At the rev-vdW-DF2 level, trigonal HfSn3S3Se5 (space group No. 156) shows a calculated smallest direct gap of 0.920 eV.

At the HSE06 hybrid DFT level, MgTe (space group F-43m) (-4.5% uniaxial strain along [111]) shows a calculated smallest direct gap of 3.056 eV, an energy relative to the unstrained cell of 10.30 meV/atom and a uniaxial stress, positive in tension of -2.076 GPa. When unstrained MgTe (F-43m) is measured, the band gap is 3.6 eV.

According to HSE06 hybrid DFT, KHgTlCl6 (space group P312) has a calculated smallest direct gap of 3.398 eV, a shear modulus (Hill average) of 3.31 GPa, a Young's modulus (Hill average) of 9.26 GPa, an elastic constant C11 of 30.50 GPa, an elastic constant C12 of 22.05 GPa and an elastic constant C13 of 9.79 GPa.

At the HSE06+D3 level, triclinic C6H4ClNO2 (space group No. 2) shows a calculated smallest direct gap of 4.657 eV.

At the B1WC level, Ga2Al3NP4 (space group R3m) shows a calculated smallest direct gap of 1.174 eV.

According to revM06, tetragonal CBrN (space group No. 107) has a calculated smallest direct gap of 8.416 eV.

At the PBEsol+D3(BJ) level, rhombohedral Al2In3P3As2 (space group No. 160) shows a calculated smallest direct gap of 0.728 eV.

At the HSE06 hybrid DFT level, orthorhombic Hg2BeSSe2 (space group No. 44) shows a calculated smallest direct gap of 0.808 eV.

According to evGW@r2SCAN, orthorhombic ReVMo2Te8 (space group No. 44) (+2% biaxial strain in the (010) plane, other dimensions held) has a calculated smallest direct gap of 1.085 eV.

At the HSE06 hybrid DFT level, tetragonal ScBaSiF (space group No. 129) shows a calculated smallest direct gap of 1.397 eV.

According to HSE06 hybrid DFT, cubic Ga2ZnSe4 (space group No. 227) (-1.5% uniaxial strain along [110]) has a calculated smallest direct gap of 1.531 eV, an energy relative to the unstrained cell of 1.336 meV/atom and a uniaxial stress, positive in tension of -1.252 GPa. Experimentally, unstrained Ga2ZnSe4 (defective stannite, I-42m) has a band gap of 2.44 eV (single crystal, 0 K, temperature-dependent optical absorption).

At the DFT-LDA level, CCl3F3Pb (space group C2/m) shows a calculated smallest direct gap of 2.616 eV.

According to HSEsol, a sheet of GaB3N2P2 (+2% uniaxial strain in its plane, at right angles to a shortest lattice vector, other dimensions held) has a calculated smallest direct gap of 3.087 eV.

According to DFT (PBEsol), LuNiSb (space group F-43m) (on the lattice of ScNiSb) has a calculated smallest direct gap of 1.397 eV.

At the HSE06 hybrid DFT level, orthorhombic Cd3MgSe3Te (space group No. 38) shows a calculated smallest direct gap of 1.520 eV and a hole mass (harmonic mean over directions) of 0.304 m_e.

At the HSE06 hybrid DFT level, orthorhombic Zr2N2Te (space group No. 71) shows a calculated smallest direct gap of 1.327 eV.

At the HSE06 hybrid DFT level, monoclinic TaNa3F8 (space group No. 15) shows a calculated smallest direct gap of 6.703 eV.

At the PBE0 level, cubic AlFeNbMg (space group No. 216) shows a calculated smallest direct gap of 2.240 eV.

At the evGW@r2SCAN level, rhombohedral Ge3Si3N8 (space group No. 146) (+3% uniaxial strain along [0001]) shows a calculated smallest direct gap of 5.317 eV.

According to optB86b-vdW, monoclinic C6H15N3O7 (space group No. 4) (at 2 GPa) has a calculated smallest direct gap of 3.597 eV.

At the optB88-vdW level, rhombohedral GaInCu2O4 (space group No. 166) shows a calculated smallest direct gap of 1.022 eV.

At the r2SCAN meta-GGA level, tetragonal TlAlAu2Ti2 (space group No. 115) shows a calculated smallest direct gap of 0.607 eV.

At the DFT-LDA level, rhombohedral SnLi2F6 (space group No. 146) shows a calculated smallest direct gap of 5.270 eV.

According to DFT-LDA, InBP2 (space group P-4m2) (remark: doubtful: the gap is so narrow that the bands may be crossed or inverted) has a calculated smallest direct gap of 0.422 eV.

At the rMGGAC level, trigonal AlAsSiS (space group No. 156) (+1% biaxial strain in the (0001) plane, other dimensions held) shows a calculated smallest direct gap of 2.721 eV.

At the GLLB-SC level, orthorhombic CdP2 (space group No. 33) (+2% biaxial strain in the (100) plane, other dimensions held) shows a calculated smallest direct gap of 2.492 eV. When unstrained CdP2 (P43212) is measured, the band gap is 2.02 eV (single crystal, 293 K).

According to HSE06@PBE, SnC (space group P63mc) (-0.8% uniaxial strain along [11-20]) has a calculated smallest direct gap of 1.574 eV.

According to HSE06 hybrid DFT, CoAsS (space group Pmn21) has a calculated smallest direct gap of 1.749 eV.

According to DFT (PBEsol), rhombohedral Sn3In3SrBa2H3 (space group No. 146) has a calculated smallest direct gap of 0.485 eV.

According to PBEsol+D3(BJ), CuAu-ordered Ga2PAs (space group P-4m2) has a calculated smallest direct gap of 1.151 eV. In experiments on GaP0.5As0.5 (alloy, F-43m), the smallest direct gap is 2.04 eV (polycrystal, 1e+17 carriers per cm³, 300 K, electroreflectance).

At the DD-RSH-CAM level, rhombohedral InNa3Cl6 (space group No. 148) shows a calculated smallest direct gap of 7.230 eV.

According to r2SCAN+D3(BJ), rhombohedral COS (space group No. 160) (+1% biaxial strain in the (10-10) plane) has a calculated smallest direct gap of 5.261 eV.